Computed values

orthorhombic LiBi3O4Cl2 (Amm2) was studied in r2SCAN+rVV10, where its net magnetic moment μ equals 0.0 Bohr magnetons per atom.

Within r2SCAN meta-GGA, triclinic KSCl5 (P1) is found to have a net magnetic moment μ of 0.0 Bohr magnetons per atom.

hexagonal RhH2 (P6_3mc) was studied in anisotropic Eliashberg theory in PBEsol, where its anisotropic Eliashberg T_c equals 0.3 K.

Within r2SCAN meta-GGA, tetragonal SrAu2Si2 (I4/mmm) is found to have an atomic volume of 20 Å^3/atom. Experiment gives it a volume of 19.36 Å³/atom (diffraction).

cubic NiIrBe2 (Fm-3m) was studied in r2SCAN, from the Fermi surface, where its direction-averaged plasma frequency equals 7.17 eV.

orthorhombic Ba2PdO3 (Immm) was studied in r2SCAN with independent particles and r2SCAN's gap, where its high-frequency dielectric constant ε_∞ in the independent-particle approximation equals 5.71 and its polarization anisotropy of the absorption onset equals 0.35 eV.

Within DFT (PBE), monoclinic Sc5Pt2 (C2/c) is found to have a net magnetic moment μ of 0.0 Bohr magnetons per atom.

rhombohedral ErSc3O6 (R3) was studied in r2SCAN meta-GGA, where its density ρ equals 5.43 g cm⁻³ and its energy above the lowest-energy combination of other phases equals 46 meV atom⁻¹.

Within r2SCAN+rVV10, hexagonal Ba3CrN3 (P6_3/m) is found to have an E_coh of 4.54 eV/atom.

Within r2SCAN meta-GGA, trigonal Ba3Ga3Ge2TaO14 (P321) (remark: without LO-TO splitting) is found to have a highest-frequency Γ mode without LO–TO splitting of 827 1/cm.

Within DFT (PBEsol), hexagonal BiNbS2 (P6_3/mmc) is found to have an E_form of -0.9 eV/atom.

monoclinic Hg2SO4 (P2/c) was studied in r2SCAN+D4, where its smallest energy separation to the next band among states near the valence band maximum equals 0.60 eV, its minimum eigenvalue of the hole effective-mass tensor equals 0.32 m_e, its hole effective mass in the heaviest direction equals 1.20 m_e and its vertical energy spacing from the valence band edge to the next band below equals 0.72 eV.